Simulation summary

| Formula | Symmetry | Theory | Remark | V/N [Å^3/atom] | experiment |
|---|---|---|---|---|---|
| MgIrAgIn | F-43m | PET-OMAD-S (machine-learned potential) | - | 16.7 | - |
| AgBaI3 | #12 | HSE06 hybrid DFT | - | 42.1 | - |
| BaSr2Te3 | #15 | r2SCAN meta-GGA | - | 39.8 | - |
| NiPdSb2Sr | #129 | SevenNet-l3i5 (machine-learned potential) | - | 22.7 | - |
| Cd3S4Se2Zn3 | #5 | GGA-PBEsol | - | 22.8 | - |
| Ba2O2SeTeZn2 | #156 | r2SCAN+D3(BJ)-ATM | - | 24.1 | - |
| CdMg2Se5Zn2 | #160 | GGA-PBEsol | - | 25.0 | - |
| IrRhSc3Sn | #139 | SevenNet-0 (machine-learned potential) | - | 19.0 | - |
| KPbP | P63mc | SevenNet-l3i5 (machine-learned potential) | - | 34.4 | - |
| AsCo2MgP | #42 | DFT-LDA | - | 13.3 | - |
| CoScSi2Ti | #12 | GGA-PBEsol | - | 14.5 | - |
| Cd4S4TeZn | #44 | PET-OMat-S (machine-learned potential) | - | 26.7 | - |
| La2Ni2GeSi | P-6m2 | GGA-PBEsol | - | 20.2 | - |
| CsF6GeK | #5 | r2SCAN meta-GGA | - | 20.9 | - |
| Cs2N3Br | P4/mbm | r2SCAN meta-GGA | - | 27.8 | - |
| ScSbSe | P4/nmm | GGA-PBEsol | - | 23.2 | - |
| Zn2SiO4 | I-42m | MACE-MPA-0 (machine-learned potential) | - | 12.9 | Zn2SiO4 (R-3): volume 12.52 Å³/atom (diffraction) |
| In3O4Ta | #44 | HSE06 hybrid DFT | doubtful: it relaxed to a cell whose proportions differ from the given one's by over 8% | 20.3 | - |
| Rh4BiP3S4 | R3 | HSE06 hybrid DFT | - | 16.0 | - |
| La8P4SSe2 | #12 | HSEsol | - | 28.2 | - |
| Al6Ta | #139 | r2SCAN meta-GGA | - | 16.2 | - |
| Sc8Te11Se | C2 | MACE-MPA-0 (machine-learned potential) | - | 30.2 | - |
| In2BiSe2S2 | Imma | r2SCAN meta-GGA | - | 27.7 | - |
| Al3NbRu6Ti2 | #164 | GGA-PBEsol | - | 13.9 | - |
| Pd2Ta3 | #139 | GGA-PBEsol | doubtful: it relaxed to a cell whose proportions differ from the given one's by over 8% | 16.4 | - |
| CuLaS2 | #156 | GGA-PBEsol | - | 21.8 | CuLaS2 (P21/c): volume 20.86 Å³/atom (diffraction) |
| CaScMg4Cu4 | P-1 | MACE-MPA-0 (machine-learned potential) | - | 20.2 | - |
| Co2MgZr | #225 | r2SCAN+rVV10 | - | 14.2 | - |
| Al3Cu2Pd | #123 | GGA-PBEsol | - | 13.3 | - |
| C3SiTa3Ti | #8 | PET-OMat-S (machine-learned potential) | - | 13.4 | - |
| pyrochlore In2Ir2O7 | - | r2SCAN-L | - | 11.6 | - |
| zircon-type ZrSiO4 | - | SCAN+rVV10 | - | 10.9 | volume 10.97 Å³/atom (diffraction) |